Computed values

As measured, unstrained LiH (Fm-3m) has a volume of 8.45 Å³/atom (diffraction). When lithium hydride (Fm-3m) (-3.6% equibiaxial strain in (111)) is calculated with MACE-MPA-0 (machine-learned potential), the volume per atom is 7.5 A^3/atom. We ran PW91 on TiSi2O6 (C222) and found that its volume per atom is 16.1 A^3/atom.